DFT results

Formula; Symmetry; Case; Method; Calculated band gap [eV]; experiment
ordered Sn0.5Ge0.5C3; No. 156; -; HSE06; 0.00; -
Cd4Zn2STe5; No. 156; -; PBE0-1/3; 2.21; -
ordered ZnGe0.5Si0.5N2; No. 121; -3% axial strain in the [001] direction; optB86b-vdW; 1.82; -
CsCl-type RhHf; -; -; r2SCAN+SOC; 0.00; RhHf (phase not stated): band gap = 0 eV (a metal, no gap)
In3Al3As3N2Sb; No. 8; -; HSE06; 0.00; -
Zr2Mo2C3Si; No. 44; -; HSE06; 0.00; -
VHfTaO6; No. 102; -; HSE06; 2.90; -
ordered ZnZr0.5Ti0.5; No. 99; lattice fixed to that of Mg2ZrTi; HSE06; 0.00; -
AgHS; No. 39; (100) biaxial strain, ε = -0.75%; LC-ωPBE; 7.96; -
B2 CoFe; -; (110) biaxial strain, ε = +1.2%; HISS; 0.00; unstrained CoFe (phase not stated): band gap = 0 eV (metallic, no gap)
Y3AsTe2; No. 164; (0001) biaxial strain, ε = +0.75%; r2SCAN+SOC; 0.00; -
GaAl5N6; No. 156; -; TASK; 4.12; -
CrRh4CuGa2; No. 123; at 10 gigapascals; HSE06; 0.00; -
MgZn2O3; No. 31; -; HSE06; 2.96; MgZn2O3 (alloy, P63mc): band gap = 3.99 eV (film, optical transmission)
ordered Mg0.4Zn0.6Se0.6Te0.2S0.2; No. 8; -; OFR2; 1.37; -
ordered Mo0.25W0.75O3; No. 75; -; HSE06; 1.56; -